Computed values

formula; space group; case; method; remark; result; lab value
monoclinic InCuGa2O4; #12; -; DFT (r2SCAN); -; "lattice constant a 25.33 Å; lattice constant b 2.957 Å; lattice constant c 5.164 Å"; -
zircon-type lutetium orthovanadate; -; Br_O, on 1 of 24 sublattice sites; N12; -; "net spin moment of the cell 1 μB; largest spin moment on one atom 0.821 μB"; -
orthorhombic IrAl3; #63; -; hybrid DFT (HSE06); -; theoretical band gap 0.00 eV; -
In3Al2GaP6; Cm; -; DFT-PBEsol; -; theoretical band gap 1.30 eV; -
cubic magnesium peroxide; -; Pt_Mg, Pt doping level: 12.5%; hybrid DFT (HSE06); doubtful: the cells may differ in a second way, such as a distortion that only some of them made, so their differences needn't come from the stated change; "theoretical widest gap near the Fermi level 2.245 eV; theoretical gap between filled and empty levels 2.245 eV"; MgO2 (Pa-3): optical gap = 4.41 eV (nanostructure, UV-Vis absorption)
Fe2Ir; C2/m; (100) surface, 12.5 Å film; hybrid DFT (HSE06); -; theoretical band gap 0.00 eV; -
orthorhombic BaCu2Al3; #63; -; r2SCAN+rVV10; -; density of states within about 0.4 eV of the Fermi level 0.262 states/eV per atom; -
rock-salt tin(II) telluride; -; S_Te, on 1 of 16 sublattice sites; r2SCAN+SOC; doubtful: the cells may differ in a second way, such as a distortion that only some of them made, so their differences needn't come from the stated change; substitution energy -0.28 eV; -
monoclinic Au8CdCu5Zn2; #8; far configuration; DFT (r2SCAN); -; shortest distance between the two Cd atoms 4.638 Å; -
tetragonal Au4Ag3Al(110) surface; #123; film 4.2 angstroms in thickness; hybrid DFT (HSE06); -; theoretical band gap 0.00 eV; -
rhombohedral ScSnO2(11-20) surface; #166; film 9.6 angstroms in thickness; MS1; -; density of states within about 0.2 eV of the Fermi level 0.109 states/eV per atom; -
tetragonal CdHg4Se2Te3(100) surface; #119; film 4.5 angstroms in thickness; HSEsol; -; theoretical band gap 1.77 eV; -
YHSe2; -; neutral V_Se (4-fold site) in a sheet, 32-site supercell; DFT-PBEsol; -; work function 4.29 eV; -
hexagonal SrHOCl(11-20) surface; #186; film 10.3 angstroms in thickness; r2SCAN+D4; -; theoretical band gap 5.00 eV; -
Ca2Hf3O8; C2/m; -; DFT-PBEsol; doubtful: two programs disagree under PBEsol; hole mass (harmonic mean over directions) 1.940 m_e; -
rhombohedral Sr2PtAl(11-20) surface; #160; film 8.7 angstroms in thickness; MS-B86bl; -; work function 2.81 eV; -